Simulation summary

6H-zinc sulfide, -4.5% strain along [0001], no Poisson relaxation | GGA-PBE | ε(0): 8.8 [measured: unstrained ZnS (zincblende, F-43m): static permittivity = 8.1]
tin silicide (Sn2Si3) (space group Imm2, orthorhombic) | optB88-vdW | volume per atom: 26.3 Å³/atom
Ga5AlN6 (space group R3) | HSE06@PBE | computed VBM–CBM gap: 3.60 eV
MgIn2SiO6 (space group P-6m2, hexagonal) | DFT-LDA (remark: doubtful) | directional harmonic mean hole mass ⟨1/m_h*⟩⁻¹: 6.872 m_0
TiCu (space group Pmma) | GGA-PBE | magnetization M: 0.19 μB per atom
L10 AuCu (space group P4/mmm, tetragonal), biaxially strained by -1% in the (001) plane | GGA-PBE | volume per atom: 14.9 Å³/atom [measured: unstrained AuCu (P4/mmm): volume = 14.39 Å³/atom (diffraction)]
PbSrHfSnO6 (space group P4/mmm, tetragonal) | SevenNet-0 (machine-learned potential) | lowest Γ-point phonon frequency excluding acoustic modes (imaginary reported as negative): -91.45 cm-1
CuInTe2 (space group C2/m) | GGA-PBE | lowest Γ-point phonon frequency excluding acoustic modes (imaginary reported as negative): 45.04 cm-1
TiMo2Si6 (space group C222) | DFT-LDA | volume per atom: 13.2 Å³/atom
MnFePdNi5 (space group Amm2), -3.6% uniaxial strain along [010] | MACE-MPA-0 (machine-learned potential) | volume per atom: 11.9 Å³/atom
CaNi2P2 (space group I4/mmm), +3.6% uniaxial strain along [001], other dimensions held | WC | density of states within about 0.2 eV of the Fermi energy: 0.473 states/eV per atom
beta-antimony tetroxide (space group C2/c, monoclinic), +3% strain along [100], no Poisson relaxation | GGA-PBEsol | lowest Γ-point phonon frequency excluding acoustic modes (imaginary reported as negative): 73.23 cm-1